Calculated properties

| Formula | Symmetry | Case | Functional | Remark | Result | experiment |
|---|---|---|---|---|---|---|
| fcc Ni | - | - | DFT-PBE | - | elastic constant C11 273.5 GPa; elastic constant C12 155.0 GPa; elastic constant C44 130.0 GPa | C11 = 250 GPa (rounded values), C12 = 147 GPa (fcc, single crystal), C44 = 124.2 GPa (single crystal, 298 K) |
| HfTa3O8 | C2/m | on the lattice of HfTi3O8 | DFT-r2SCAN | - | mean distance to the nearest neighbour 1.970 Å; mean distance from the Ta site to its 6 nearest neighbours 2.000 Å | - |
| AlB3Sb4 | Amm2, orthorhombic | - | DFT-r2SCAN | - | calculated smallest direct gap 0.407 eV | - |
| Li2NbO6Ta | R3, rhombohedral | under 6 GPa | SevenNet-l3i5 (machine-learned potential) | - | volume 10.5 Å³ per atom | - |
| CsS3Ta | P6_3mc, hexagonal | biaxially strained by +2% in the (0001) plane, cell otherwise fixed | DFT-PBEsol | - | energy relative to the unstrained cell 2.520 meV/atom; mean in-plane stress, positive in tension 0.695 GPa | - |
| Al2Se2Te | R-3m, rhombohedral | cell parameters taken from Ga2Se2Te | PBE+D3(BJ) | - | mean distance to the nearest neighbour 2.574 Å; mean distance from the Al site to its 3 nearest neighbours 2.486 Å | - |
| AuLi2Mg3 | P-3m1, trigonal | ε_biax = +1.5% in the (10-10) plane | PBE+D3 | - | calculated band gap 0.00 eV | - |
| InSn2 | P2, monoclinic | - | PBE+D3 | - | volume 28.4 Å³ per atom | - |
| Se6Sn2V | P-3m1, trigonal | - | PBE+D3(BJ) | - | density of states within about 0.2 eV of the Fermi level 0.359 states/eV per atom; spin polarisation near the Fermi level 69.22 %; largest spin moment on one atom 1.397 μB | - |
| ReSSe | R3m, rhombohedral | - | DFT (LDA) | - | density of states within about 0.2 eV of the Fermi level 0.688 states/eV per atom; mean Fermi velocity 3.494 10⁵ m/s | - |
| PbF4 | - | sheet | DFT-PBE | - | calculated band gap 2.69 eV | - |
| rocksalt PbSe | - | ε_biax = -1% in the (111) plane | LAK | - | energy relative to the unstrained cell 1.579 meV/atom; mean in-plane stress, positive in tension -0.766 GPa | - |
| Sc3In2N5 | R-3m | at 8 GPa | DFT-PBEsol | - | electron effective mass 0.60 electron masses | - |
| MgO8Pt6Zn | Pm-3, cubic | - | DFT-PBE | doubtful | density of states within about 0.4 eV of the Fermi level 0.313 states/eV per atom | - |
| MgSe2Sr | R-3m, rhombohedral | ε_biax = +0.75% in the (0001) plane | PET-OMat-S+D3(BJ) (machine-learned potential) | - | lowest optical phonon at the zone centre (negative if imaginary) 117.8 cm⁻¹ | - |
| LaO6Pb2Ta | P4/mmm, tetragonal | - | SevenNet-0 (machine-learned potential) | - | formation energy -2.03 eV per atom | - |
| O3Pb2Sn | P2_1/m, monoclinic | ε_[100] = -1.2%, uniaxial | rev-vdW-DF2 | - | lattice constant a 4.935 Å; lattice constant b 3.969 Å; lattice constant c 11.93 Å; density 8.260 g/cm³; mean distance to the nearest neighbour 2.265 Å; shortest distance from Pb to its first shell of neighbours 2.331 Å | - |
| BiSbSe2Te | - | 2D sheet | DFT-r2SCAN | - | lattice constant a 4.183 Å; mean distance to the nearest neighbour 2.906 Å; height between the outermost atoms 7.206 Å; shortest distance from Sb to its first shell of neighbours 2.820 Å; longest distance from Sb to its first shell of neighbours 3.164 Å | - |
| Zr5C2N3 | R-3m | -1.5% biaxial strain in the (0001) plane | DFT-r2SCAN | - | lattice constant a 3.233 Å; lattice constant c 40.54 Å; density 7.088 g/cm³; mean distance to the nearest neighbour 2.290 Å; shortest distance from C to its first shell of neighbours 2.289 Å; longest distance from C to its first shell of neighbours 2.299 Å | - |
| S3SeSn2 | Pm, monoclinic | ε_biax = +2% in the (100) plane | DFT-HSE06 | - | calculated band gap 1.57 eV | - |
| ScInO3 | R3c | -1.5% biaxial strain in the (0001) plane | DFT-PBE | - | volume 12.4 Å³ per atom | - |
| NiAs-type MoN | P63/mmc | - | DFT-PBEsol | - | density 9.244 g/cm³; mean distance to the nearest neighbour 2.155 Å; lattice constant a 2.897 Å; lattice constant c 5.435 Å; mean distance from the Mo site to its 6 nearest neighbours 2.155 Å | MoN (phase not stated): density = 9180 kg/m³ |
| Sr2ZrTiO6 | P4/mmm | - | DFT-PBE | - | calculated smallest direct gap 2.531 eV | - |
| S2W | P6_3/mmc, hexagonal | ε_biax = +1.2% in the (0001) plane | DFT (LDA) | - | volume 17.5 Å³ per atom | unstrained S2W (P63/mmc): volume = 17.68 Å³/atom (diffraction) |
| BaBiNaO6Sn | F-43m, cubic | - | MACE-MPA-0 (machine-learned potential) | - | volume 14.8 Å³ per atom | - |
| NbO6Pb2Ti | P4/mmm, tetragonal | ε_biax = +2.4% in the (110) plane | DFT (LDA) | - | volume 12.7 Å³ per atom | - |
| InLaLi2 | Fm-3m, cubic | under 0.5 GPa | DFT-PBEsol | - | density of states within about 0.2 eV of the Fermi level 0.271 states/eV per atom; mean Fermi velocity 3.741 10⁵ m/s | - |
| β-BeO | - | ε_biax = -1% in the (001) plane | GW (G0W0@PBE) | - | calculated smallest direct gap 10.12 eV | unstrained BeO (P63mc): band gap = 10.6 eV |
| GaAlAs2 | P3m1 | - | PBE+D3 | - | volume 23.3 Å³ per atom | - |
| Li4MnNi3O8 | R-3m | - | PBE+U | - | magnetic moment 0.44 μB per atom | - |
| Li2TaNbN4 | C2/m | - | DFT (LDA) | - | lattice constant a 10.04 Å; lattice constant b 3.053 Å; lattice constant c 5.287 Å; density 7.153 g/cm³; mean distance to the nearest neighbour 2.116 Å; β of the conventional cell 100.1 ° | - |
| O5TaV | Pmn2_1, orthorhombic | cell parameters taken from TaNbO5 | DFT (LDA) | - | electron effective mass 4.39 electron masses | - |